Calculated properties

crystal	symmetry	case	lab value	functional	volume per atom [Å³/atom]
cubic Cr4AlLiS8	F-43m	-	-	DFT (PBE)	18
NaLaS2	R-3m	-	-	DFT (PBEsol)	25
Ruddlesden-Popper HfSr2O4	-	-	-	DFT-LDA	15
monoclinic Ti3HfO8	P2	under biaxial strain of +2% in the (001) plane	-	GFN1-xTB (tight binding)	10
hexagonal WReS2Se2	P-6m2	[1-100] axis strained uniaxially by -1%	-	PBE+D3(BJ)	18
orthorhombic Ti3ZrO8	C222	under biaxial strain of +2.4% in the (010) plane	-	rigid-ion Morse (force field)	12
hexagonal WVC2	P-6m2	-	-	r2SCAN meta-GGA	11
Li2TaVO6	R3	-	-	PET-OMAD-S (machine-learned potential)	10
BiO2	Fm-3m	-	BiO2 (P21/m): volume = 23.80 Å³/atom (298 K, diffraction)	r2SCAN meta-GGA	14
trigonal Zn4S3Se	P3m1	external pressure of 1.5 GPa	-	CHGNet 0.3.0 (machine-learned potential)	21
InAlP2	P-4m2	-	-	r2SCAN meta-GGA	23
tetragonal AlMg	P4/mmm	-	-	DFT (PBEsol)	19
tetragonal Cd2Ca2O3S	P4/mmm	-	-	DFT (PBEsol)	16
tetragonal scheelite VBiO4	-	[110] axis strained uniaxially by +1.5%	unstrained VBiO4 (Pbcn): volume = 13.51 Å³/atom (diffraction)	DFT (PBEsol)	13
tetragonal Zr2SrBaO6	P4/mmm	[100] axis strained uniaxially by -0.8%	-	DFT (PBEsol)	14
monoclinic Ge9Si7	Pm	under biaxial strain of +1.2% in the (100) plane	-	DFT (PBEsol)	22
monoclinic Ga3InN4	Cm	under biaxial strain of +0.5% in the (100) plane	-	DFT (PBE)	13
cubic TaYBa2O6	-	external pressure of 2.5 GPa	-	DFT (PBEsol)	15
hexagonal SnGe	P6_3mc	-	-	SevenNet-0 (machine-learned potential)	30
hexagonal B2NAs	P-6m2	-	-	DFT-LDA	13
trigonal Zn2CaP2	P-3m1	under biaxial strain of -1% in the (0001) plane	unstrained Zn2CaP2 (P-3m1): volume = 19.31 Å³/atom (diffraction)	SCAN	19
orthorhombic AlGa2P3	Cmc2_1	under biaxial strain of +2.4% in the (100) plane	-	GFN1-xTB (tight binding)	23
ZnSc2TiO6	R3	-	-	RPBE	12
tetragonal InAlCdTe4	I-4	-	-	PET-OMat-S+D3(BJ) (machine-learned potential)	33